First-principles data

FeCrB$_{8}$ in P2/m, No. 10, +2.4% biaxial strain in the (001) plane, other dimensions held
functional: LAK
computed energy gap: 0.00 eV

LiNbO3-type MgSiO$_{3}$
functional: DFT-PBE
Debye temperature from elastic constants: 959.9 K
observed: MgSiO3 (enstatite, Pbca): Debye temperature = 734 K (298 K, from elastic constants)

LiAsF$_{6}$ in R$\bar{3}$, No. 148, +1.6% biaxial strain in the (0001) plane
functional: DFT-PBEsol
computed energy gap: 4.98 eV

CsCl-type CsI
functional: DFT-r2SCAN
computed lowest direct band-gap energy E$_{dir}$: 4.577 eV
observed: band gap = 6.2 eV

cubic perovskite ZrPbO$_{3}$
functional: revPBE
electron effective mass: 0.28 m0

In$_{4}$TeSe$_{2}$S in P3m1, No. 156
functional: PBE+D4
remark: doubtful: the gap is so narrow that the bands may be inverted
electron effective mass: 0.05 m0

α-SnSe in Pnma, No. 62, +2.4% biaxial strain in the (100) plane
functional: GW (G0W0 from PBE)
computed energy gap: 0.99 eV
observed: unstrained SnSe (orthorhombic GeS type, Pnma): band gap = 0.9 eV

TaScBa$_{2}$O$_{6}$ in P4/mmm, No. 123, -2.4% biaxial strain in the (001) plane
functional: DFT-PBEsol
remark: doubtful
directionally averaged hole effective mass (harmonic mean): 1.595 m0

Bi2Te3, sheet, +0.5% biaxial strain in its plane
functional: PBE0@PBE
computed energy gap: 1.97 eV

HgCdI$_{4}$ in P$\bar{4}$m2, No. 115, -1.5% biaxial strain in the (001) plane
functional: PBE+D3(BJ)
a-axis lattice constant: 4.334 Å
unit cell dimension c: 12.73 Å
mass per unit volume: 5.698 g/cc
average nearest-neighbour interatomic distance: 2.821 Å
minimum first-shell coordination distance d$_{min}$ of Hg: 2.831 Å
longest Hg bond length in the first coordination shell: 2.831 Å

Na$_{5}$In$_{3}$O$_{4}$ in P2, No. 3
functional: SevenNet-l3i5 (machine-learned potential)
lowest ω$_{opt}$(Γ) (< 0 if imaginary): -26.08 1/cm

Mn3PtTe4 in C2/m, spins ferromagnetic
functional: DFT-PBE
remark: doubtful: it includes the strain energy of another functional's geometry
enthalpy of formation: -0.07 eV per atom

TiReS2Te2 in P-6m2, on the lattice of TaReS2Te2
functional: PBE+D3(BJ)
average nearest-neighbour interatomic distance: 2.576 Å
avg. NN distance at the Ti site (6 neighbors): 2.742 Å

coloradoite (HgTe)
functional: DFT-r2SCAN
atomic volume: 35.6 Å^3/atom
observed: volume = 33.50 Å³/atom (diffraction)

GaCa$_{2}$SbO$_{6}$ in P4/mmm, No. 123
functional: optB88-vdW
computed lowest direct band-gap energy E$_{dir}$: 1.754 eV

InTiO$_{3}$ in R3c, No. 161
functional: PET-OMat-S (machine-learned potential)
Hill shear modulus: 50.25 GPa
E$_{VRH}$: 132.0 GPa
elastic stiffness coefficient c$_{11}$: 216.2 GPa
elastic stiffness coefficient c$_{12}$: 94.15 GPa
elastic stiffness coefficient c$_{13}$: 87.72 GPa
elastic stiffness coefficient c$_{33}$: 128.4 GPa

CdZnMo2O8 in P2, +1.6% biaxial strain in the (100) plane
functional: DFT-PBEsol
longest Zn bond length in the first coordination shell: 2.389 Å
strain along the (100) plane normal: -1.584 %

Pt$_{2}$VS$_{6}$ in C2/m, No. 12, on the lattice of VPt2Se6
functional: PBE+D3(BJ)
density of states N(E) averaged over approximately E$_{F}$ ± 0.2 eV: 0.518 states/eV per atom
spin polarization P close to the Fermi level: 70.15 %
maximum spin magnetic moment on a single atom: 1.323 μB

NbN in Fm-3m
functional: RPBE
atomic volume: 10.9 Å^3/atom
observed: volume = 10.47 Å³/atom (diffraction)

Pd$_{3}$Co in P$\bar{6}$m2, No. 187, at 2 GPa
functional: DFT-PBE
computed energy gap: 0.00 eV

SnGeSe$_{2}$, 2D form, +4% biaxial strain in its plane
functional: rev-vdW-DF2
remark: doubtful
directionally averaged hole effective mass (harmonic mean): 0.539 m0

Pb2ZrNbO6 in P4mm
functional: DFT-PBEsol
remark: doubtful: it includes the strain energy of another functional's geometry
ΔE relative to Fm$\bar{3}$m: -8.69 meV/atom

V$_{2}$Ti$_{4}$ZrN$_{7}$ in R3m, No. 160
functional: DFT-PBE
a-axis lattice constant: 3.014 Å
unit cell dimension c: 51.72 Å
mass per unit volume: 5.911 g/cc
average nearest-neighbour interatomic distance: 2.114 Å

SnSiS$_{2}$Se$_{2}$ in C2, No. 5, +4.5% biaxial strain in the (001) plane
functional: HSE06@PBE
computed lowest direct band-gap energy E$_{dir}$: 2.646 eV

NiPd$_{2}$RuSi$_{4}$ in Pm, No. 6, -1.2% uniaxial strain along [100]
functional: MACE-MPA-0 (machine-learned potential)
atomic volume: 13.8 Å^3/atom

ScGe$_{2}$SbS$_{5}$ in P3m1, No. 156
functional: SCAN
remark: doubtful
electron effective mass: 0.84 m0

spinel Y$_{2}$CdSe$_{4}$
functional: DFT-PBEsol
directionally averaged hole effective mass (harmonic mean): 0.315 m0

Zn$_{4}$CdAu$_{2}$Pd in R$\bar{3}$m, No. 166
functional: DFT-PBEsol
atomic volume: 15.3 Å^3/atom

skutterudite NiP$_{3}$
functional: SevenNet-l3i5 (machine-learned potential)
enthalpy of formation: -0.35 eV per atom
observed: formation enthalpy = -48 kcal/mol (298 K)

SnNi$_{2}$Nb$_{8}$Si in P422, No. 89, +0.75% biaxial strain in the (110) plane
functional: PET-MAD-S 1.6 (machine-learned potential)
atomic volume: 17.0 Å^3/atom

TaWC2 in R-3m
functional: DFT-PBEsol
atomic volume: 10.6 Å^3/atom

SnSi4Ge5 in I-4m2
functional: DFT-PBEsol
remark: without LO-TO splitting
highest optical phonon frequency at Γ: 393 1/cm